compound; space group; system; functional; remark; result; measured
cerium hexaboride(1 1 1) slab; Pm-3m, #221; thickness t = 7.1 Å; DFT (PBEsol); -; largest single-site spin moment (m_max) 0.510 Bohr magnetons; -
Si3GeSn2(11-20) slab; P3m1, #156; H-capped slab of thickness 4.1 Å; DFT (PBEsol); -; conduction band minimum below the vacuum level 3.12 eV; -
HfZrTi2O8; Pmm2; neutral Zr interstitial, 24-atom cell, from the pure elements; SevenNet-l3i5 (machine-learned potential); -; formation energy E_f 2.08 eV; -
Zn3MgCd4Se3Te5; Pm, #6; -; PW91; doubtful: it includes the strain energy of another functional's geometry; energy relative to the composition-weighted average of Cd4Zn4Se3Te5 and Cd4Mg4Se3Te5 in their Pm forms -0.218 meV per atom; -
Li2H2SO5; P2_1, #4; -; MACE-MPA-0 (machine-learned potential); -; enthalpy of formation -1.81 eV atom⁻¹; formation enthalpy -1.7961 eV/atom (298 K)
ZnHgCd3Se5; Cm, #8; neutral Zn vacancy (VZn), simulation box of 40 atoms; DFT (r2SCAN); -; "calculated largest energy gap near the Fermi level 0.861 eV; calculated energy separation between the highest filled and lowest empty states 0.000 eV"; -
cubic niobium-three-tin; -; Sn-site Bi (BiSn), 1 of 8 replaced; r2SCAN+rVV10; doubtful; mean density of states in a window of roughly ±0.4 eV centred on E_F 0.946 states/eV per atom; -
ZnMg4O5; C2/m, #12; Mg-site Li (LiMg) (site 2 of 2), 12.5% Li-doped; DFT (PBEsol); -; "cell parameter a 9.889 Å; lattice parameter b 2.971 Å; c-axis lattice parameter 7.296 Å; avg. dopant–NN distance (6 neighbors) 2.152 Å; atomic volume change ΔΩ/Ω_0 -1.061 %"; -
Al2Ga2N3As; Pm, #6; N-site C (CN) (site 2 of 3), 16.7% C-doped; DFT (PBE); -; mean density of states in a window of roughly ±0.4 eV centred on E_F 0.035 states/eV per atom; -
HfTi2CN2; P3m1, #156; +2.4% biaxial strain in the (0001) plane; DFT (PBEsol); -; mean density of states in a window of roughly ±0.4 eV centred on E_F 0.342 states/eV per atom; -
zirconium orthogermanate; P4/nbm, #125; -; HSE06@PBE; -; "calculated largest energy gap near the Fermi level 5.723 eV; calculated energy separation between the highest filled and lowest empty states 5.723 eV"; -
Al3Ni2Co; P-3m1, #164; -; optB88-vdW; -; mean density of states in a window of roughly ±0.4 eV centred on E_F 0.576 states/eV per atom; -
orthorhombic germanium(II) selenide; -; -; rev-vdW-DF2; -; volume per atom 23.4 Å³ per atom; volume 22.91 Å³/atom (diffraction)
Y2InN3; Immm; neutral Y vacancy, 30-atom cell, from the pure elements; WC; doubtful: it includes the strain energy of another functional's geometry; formation energy E_f 9.14 eV; -
PbAu2Ca2(1 0 0) slab; P4/mbm, #127; thickness t = 7.9 Å; WC; doubtful; mean density of states in a window of roughly ±0.2 eV centred on E_F 0.594 states/eV per atom; -
Al2Ti4CN; P-3m1, #164; neutral Al vacancy (VAl), 32-atom cell, chemical potentials of the pure elements; PET-OMAD-S (machine-learned potential); -; formation energy E_f 2.66 eV; -
AlBN2; P3m1; (11-20) surface, 10.0 Å film; DFT (PBEsol); -; "mean nearest-neighbour distance 1.599 Å; extent of the slab's atomic coordinates along the surface normal 8.879 Å; smallest interatomic separation 1.442 Å"; -
InScN2; R-3m, #166; neutral N vacancy (VN), 28-atom cell, chemical potentials of the pure elements; DFT (r2SCAN); doubtful: it includes the strain energy of another functional's geometry; formation energy E_f 3.44 eV; -
diiron arsenide; P4/nmm, #129; Fe-site Pt (PtFe) (12-fold site), 1 of 16 replaced; vdW-DF-cx; doubtful: it includes the strain energy of another functional's geometry; ΔE_sub 0.31 eV; -
wolframite-type ScTaO4; P2/c; (010) surface, 17.0 Å film; WC; -; calculated band gap 3.95 eV; -
PtNi3Al4; P4/mmm; neutral Al-on-Pt antisite, 32-atom cell; DFT (r2SCAN); -; mean density of states in a window of roughly ±0.4 eV centred on E_F 0.365 states/eV per atom; -
rhombohedral elemental bismuth(10-11) slab; R-3m, #166; thickness t = 7.5 Å; SevenNet-0 (machine-learned potential); -; E_surf 0.17 J m-2; Bi (phase not stated): mean surface energy 0.55 J/m² (523 K)
aluminium; I4/mmm, #139; Si on a lattice site (SiAl), 1 of 36 replaced; DFT (r2SCAN); -; ΔE_sub 0.57 eV; -
BST 50/50; Cm, #8; O-site N (NO) (site 4 of 4), 8.33% N-doped; DFT (PBE); doubtful; largest single-site spin moment (m_max) 0.499 Bohr magnetons; -